Calculated properties

Task: estimate the PET-OMat-S (machine-learned potential) result for Ni5In2Sn [I4/mmm].
Answer: minimum optical phonon frequency ω_min at the Γ point (imaginary modes negative) -63.53 cm^-1

Q: What does MACE-MPA-0 (machine-learned potential) give for Fe2InSi [P4/mmm]?
A: The minimum optical phonon frequency ω_min at the Γ point (imaginary modes negative) is 85.94 cm^-1.

Task: estimate the PET-OMAD-S (machine-learned potential) result for Cu2HgSnSeS2Te [Cm].
Answer: minimum optical phonon frequency ω_min at the Γ point (imaginary modes negative) 34.59 cm^-1

Q: What does LDA give for half-Heusler MgCuSb [F-43m]?
A: The minimum optical phonon frequency ω_min at the Γ point (imaginary modes negative) is 176.0 cm^-1.

Task: estimate the PBEsol result for Co4Al3Si [P4/mmm].
Answer: minimum optical phonon frequency ω_min at the Γ point (imaginary modes negative) 127.3 cm^-1

Q: What does PBEsol give for BeMn2Se2Te [P3m1] (remark: not the ground state)?
A: The minimum optical phonon frequency ω_min at the Γ point (imaginary modes negative) is 34.63 cm^-1.

Task: estimate the PBEsol result for DyHgPb [F-43m].
Answer: minimum optical phonon frequency ω_min at the Γ point (imaginary modes negative) 90.95 cm^-1

Task: estimate the SevenNet-0 (machine-learned potential) result for La2MnIr3As4 [P-4m2].
Answer: minimum optical phonon frequency ω_min at the Γ point (imaginary modes negative) 26.01 cm^-1

Q: What does MACE-MPA-0 (machine-learned potential) give for CuGa3As2Se2 [P-4m2]?
A: The minimum optical phonon frequency ω_min at the Γ point (imaginary modes negative) is 54.45 cm^-1.

Task: estimate the PBEsol result for Hf2Sn [I4/mmm].
Answer: minimum optical phonon frequency ω_min at the Γ point (imaginary modes negative) 145.8 cm^-1

Q: What does LDA give for ordered Hg0.5Zn0.5S0.5Se0.5 [R3m] (-1.5% biaxial strain in the (0001) plane)?
A: The minimum optical phonon frequency ω_min at the Γ point (imaginary modes negative) is 30.72 cm^-1.

Q: What does PBEsol give for Na2BaSiSe4 [I-42m]?
A: The minimum optical phonon frequency ω_min at the Γ point (imaginary modes negative) is 58.23 cm^-1, the orientationally averaged electronic relative permittivity εr,∞ is 5.120, the orientationally averaged refractive index in the long-wavelength limit is 2.263 and the optical birefringence (extraordinary minus ordinary) is 0.064.

Q: What does vdW-DF-cx give for CsNbO3 [R3m]?
A: The minimum optical phonon frequency ω_min at the Γ point (imaginary modes negative) is 156.0 cm^-1.

Q: What does vdW-DF2 give for ZnPb2S2Se [C2]?
A: The minimum optical phonon frequency ω_min at the Γ point (imaginary modes negative) is 39.63 cm^-1.

Q: What does PBEsol give for antiferrodistortive SrTiO3 (-1% biaxial strain in the (001) plane)?
A: The minimum optical phonon frequency ω_min at the Γ point (imaginary modes negative) is -98.97 cm^-1, the orientationally averaged electronic relative permittivity εr,∞ is 6.362, the orientationally averaged refractive index in the long-wavelength limit is 2.522 and the optical birefringence (extraordinary minus ordinary) is -0.008.
Experiment gives unstrained SrTiO3 (Pm-3m) an electronic permittivity of 5.8 (powder, infrared reflectivity fit) and a refractive index of 2.2907 (at 1400 nm). Experiment gives unstrained SrTiO3 (phase not stated) a size of the birefringence of 0.0024 (single crystal, fully 18O-substituted, approximate low-temperature maximum, under 1.40 kV/cm along [110], rotating analyzer).

Q: What does MACE-MPA-0+D3(BJ) (machine-learned potential) give for PtZr3S6Se2 [R-3m]?
A: The minimum optical phonon frequency ω_min at the Γ point (imaginary modes negative) is -59.15 cm^-1.

Q: What does r2SCAN+D3(BJ) give for C2H6Br2SSe [P21/c] (at 1 GPa)?
A: The minimum optical phonon frequency ω_min at the Γ point (imaginary modes negative) is 19.11 cm^-1.

Q: What does SevenNet-l3i5 (machine-learned potential) give for ordered Ba0.25Sr0.25Ca0.5Se2 [P422]?
A: The minimum optical phonon frequency ω_min at the Γ point (imaginary modes negative) is 53.61 cm^-1.

Q: What does PBEsol give for ordered Cs1.5Na0.5AuSb [Pm]?
A: The minimum optical phonon frequency ω_min at the Γ point (imaginary modes negative) is 33.50 cm^-1.

Q: What does PET-MAD-S 1.6 (machine-learned potential) give for Cu2Si2PBi3 [C2]?
A: The minimum optical phonon frequency ω_min at the Γ point (imaginary modes negative) is 42.14 cm^-1.

Task: estimate the MACE-MPA-0 (machine-learned potential) result for CoPt2Ni3GeSi5 [Pmm2].
Answer: minimum optical phonon frequency ω_min at the Γ point (imaginary modes negative) 52.64 cm^-1

Q: What does PET-OMat-S (machine-learned potential) give for V2RhPd [P4/mmm]?
A: The minimum optical phonon frequency ω_min at the Γ point (imaginary modes negative) is 99.28 cm^-1.

Task: estimate the PBEsol result for AuCuO [Cmcm].
Answer: minimum optical phonon frequency ω_min at the Γ point (imaginary modes negative) 33.52 cm^-1

Q: What does rVV10 give for C6Cl2N2S4 [P21/c] (at 4 GPa)?
A: The minimum optical phonon frequency ω_min at the Γ point (imaginary modes negative) is 38.63 cm^-1.

Q: What does r²SCAN give for Cu4RuAl5 [P4/mmm]?
A: The minimum optical phonon frequency ω_min at the Γ point (imaginary modes negative) is 83.56 cm^-1.

Task: estimate the PBEsol result for PbZnSe2 [P4/mmm].
Answer: minimum optical phonon frequency ω_min at the Γ point (imaginary modes negative) -94.23 cm^-1

Q: What does MACE-MPA-0 (machine-learned potential) give for ordered Ca2IrNiAl0.5Ga0.5 [C2]?
A: The minimum optical phonon frequency ω_min at the Γ point (imaginary modes negative) is 62.14 cm^-1.

Q: What does PBEsol give for CuCAsS [R3m]?
A: The minimum optical phonon frequency ω_min at the Γ point (imaginary modes negative) is -66.44 cm^-1.

Q: What does PET-OMat-S (machine-learned potential) give for Pt2ZnGa2 [P-3m1]?
A: The minimum optical phonon frequency ω_min at the Γ point (imaginary modes negative) is 80.36 cm^-1.

Task: estimate the PET-OMat-S (machine-learned potential) result for Sc2MoO6 [I-42m].
Answer: minimum optical phonon frequency ω_min at the Γ point (imaginary modes negative) 96.92 cm^-1

Q: What does rVV10 give for BNH2 [P43212] (at 1 GPa)?
A: The minimum optical phonon frequency ω_min at the Γ point (imaginary modes negative) is 57.78 cm^-1.

Task: estimate the HSE06+D3(BJ) result for C15H10O2 [P-1] (at 2 GPa).
Answer: minimum optical phonon frequency ω_min at the Γ point (imaginary modes negative) 42.96 cm^-1